Simulation summary

According to PBEsol, a (10-10)-oriented hexagonal BaCa3Pd surface (space group P63/mmc, no. 194) (film thickness 7.0 Å) (remark: doubtful) has a DOS within ~0.2 eV of E_F of 0.865 states/eV per atom.
At the r2SCAN level, rhombohedral Ga4AlPSb4 (space group R3m, no. 160) shows a DOS within ~0.2 eV of E_F of 0.030 states/eV per atom.
According to PBEsol, a (001)-oriented tetragonal WRh2 surface (space group I41/amd, no. 141) (film thickness 22.9 Å) has a DOS within ~0.2 eV of E_F of 0.775 states/eV per atom.
At the HSE06 level, a (0001)-oriented trigonal Mg6Rh2Pd surface (space group P-3m1, no. 164) (film thickness 16.9 Å) shows a DOS within ~0.2 eV of E_F of 0.251 states/eV per atom.
At the HISS level, a (010)-oriented orthorhombic W3Mo2Ni surface (space group Amm2, no. 38) (film thickness 6.4 Å) shows a DOS within ~0.2 eV of E_F of 0.434 states/eV per atom.
At the MS-B86bl level, a slab cut parallel to the (110) plane of HfFeRhAl (film thickness ~9 Å) shows a DOS within ~0.2 eV of E_F of 0.433 states/eV per atom, a near-E_F spin polarization of -25.52 % and a largest on-site spin moment of 2.074 Bohr magnetons.
According to HISS, a (100)-oriented tetragonal ZrTaC2 surface (space group P4/nmm, no. 129) (film thickness 9.6 Å) (remark: doubtful) has a DOS within ~0.2 eV of E_F of 0.315 states/eV per atom.
At the vdW-DF2 level, hcp Ni (space group P63/mmc) shows a DOS within ~0.2 eV of E_F of 2.220 states/eV per atom, a mean Fermi speed of 1.823 10⁵ m/s, a near-E_F spin polarization of -85.01 % and a largest on-site spin moment of 0.655 Bohr magnetons. In the lab, Ni (Fm-3m) shows an ordered moment of 0.6 μB (for Ni, reduced to saturation at 0 K).
At the vdW-DF level, the (110) surface of Fe5Co3PdNi (space group P4mm) (7.6 Å film) shows a DOS within ~0.2 eV of E_F of 0.828 states/eV per atom and a largest on-site spin moment of 2.948 Bohr magnetons.
According to PBEsol, tetragonal La2Ni2Ag (space group P4/mbm, no. 127) has a DOS within ~0.2 eV of E_F of 0.688 states/eV per atom, a G_H of 22.05 GPa, an aggregate Young's modulus Y (VRH) of 60.07 GPa, a stiffness matrix element C11 of 88.14 GPa, a stiffness matrix element C12 of 65.80 GPa and a stiffness matrix element C13 of 58.79 GPa.
According to r2SCAN+rVV10, a (10-11)-oriented rhombohedral Ta6Mo surface (space group R-3, no. 148) (film thickness 8.2 Å) has a DOS within ~0.2 eV of E_F of 1.070 states/eV per atom.
According to HSE06+D3(BJ), a two-dimensional structure of orthorhombic WReSe4 (space group Pmmn, no. 59) (1L nanosheet) has a DOS within ~0.2 eV of E_F of 0.339 states/eV per atom.
According to r2SCAN, a (110)-oriented tetragonal IrCoGe2 surface (space group P4/mmm, no. 123) (film thickness 4.1 Å) has a DOS within ~0.2 eV of E_F of 0.545 states/eV per atom, a near-E_F spin polarization of -28.91 % and a largest on-site spin moment of 1.595 Bohr magnetons.
At the SOGGA level, a slab cut parallel to the (110) plane of YAlSi (≈7-Å-thick layer with the outermost Al substituted by Ga, indices in the ordered crystal's lattice basis) shows a DOS within ~0.2 eV of E_F of 0.425 states/eV per atom.
According to r2SCAN+SOC, a (100)-oriented tetragonal Pt2CuZn surface (space group I4/mmm, no. 139) (film thickness 5.9 Å) has a DOS within ~0.2 eV of E_F of 0.485 states/eV per atom.
According to PBEsol+SOC, tetragonal U2Rh2In (space group P4/mbm, no. 127) (remark: doubtful) has a DOS within ~0.2 eV of E_F of 2.115 states/eV per atom, a largest on-site spin moment of 0.955 Bohr magnetons and a magnitude of the largest atomic orbital magnetic moment of 1.387 Bohr magnetons.
At the optB88-vdW level, tetragonal WIr5Al4 (space group P4/mmm, no. 123) shows a DOS within ~0.2 eV of E_F of 0.255 states/eV per atom.
According to MS-B86bl, the (110) surface of Au2Cu8Ge (space group C2/m) (9.6 Å film) has a DOS within ~0.2 eV of E_F of 0.384 states/eV per atom.
According to LDA, a sheet of WSnS4 (space group Pmmn) (1 layer) has a DOS within ~0.2 eV of E_F of 0.290 states/eV per atom.
According to r2SCAN, monoclinic CsPdTe (space group C2/m, no. 12) has a DOS within ~0.2 eV of E_F of 0.295 states/eV per atom.
At the PBEsol level, the (101) surface of Mn2NiAl3 (space group P4/mmm) (8.0 Å film) shows a DOS within ~0.2 eV of E_F of 0.657 states/eV per atom, a near-E_F spin polarization of -19.28 % and a largest on-site spin moment of 3.367 Bohr magnetons.
According to r2SCAN, tetragonal Zr2Ir (space group I4/mcm, no. 140) has a DOS within ~0.2 eV of E_F of 0.978 states/eV per atom.
At the AM05 level, the (001) surface of HfNb2Sb (space group Cmcm) (5.3 Å film) shows a DOS within ~0.2 eV of E_F of 0.992 states/eV per atom.
According to HSE03, a (10-10)-oriented hexagonal NbNi2 surface (space group P63/mmc, no. 194) (film thickness 4.1 Å) has a DOS within ~0.2 eV of E_F of 0.942 states/eV per atom.
At the MS-PBEl level, a slab cut parallel to the (001) plane of VW (approx. thickness: 9 Å, orientation: {110} (parent cubic basis), substitution: Hf for outermost V) shows a DOS within ~0.2 eV of E_F of 0.968 states/eV per atom.
According to WC, a (001)-oriented cubic AuSnSb surface (space group P213, no. 198) (film thickness 13.3 Å) (remark: doubtful) has a DOS within ~0.2 eV of E_F of 0.334 states/eV per atom.
At the r2SCAN+SOC level, a (10-10)-oriented hexagonal Ca3PtAl3Sn2 surface (space group P-62m, no. 189) (film thickness 18.8 Å) shows a DOS within ~0.2 eV of E_F of 0.429 states/eV per atom.
At the HSE06 level, a (10-10)-oriented rhombohedral YAgAl4Ge2 surface (space group R-3m, no. 166) (film thickness 4.9 Å) shows a DOS within ~0.2 eV of E_F of 0.473 states/eV per atom.
At the r2SCAN level, a (11-20)-oriented rhombohedral Sc2SbS surface (space group R3m, no. 160) (film thickness 5.6 Å) shows a DOS within ~0.2 eV of E_F of 0.600 states/eV per atom.
According to r2SCAN, a (11-20)-oriented trigonal Ti2CoNi2Si4 surface (space group P3m1, no. 156) (film thickness 7.7 Å) has a DOS within ~0.2 eV of E_F of 0.551 states/eV per atom.
At the HSE06 level, a (100)-oriented monoclinic Ca2Rh2Sb surface (space group C2/c, no. 15) (film thickness 14.4 Å) shows a DOS within ~0.2 eV of E_F of 0.270 states/eV per atom.
According to HSE06, a (11-20)-oriented hexagonal TiNbMo2N4 surface (space group P-6m2, no. 187) (film thickness 7.1 Å) has a DOS within ~0.2 eV of E_F of 0.367 states/eV per atom.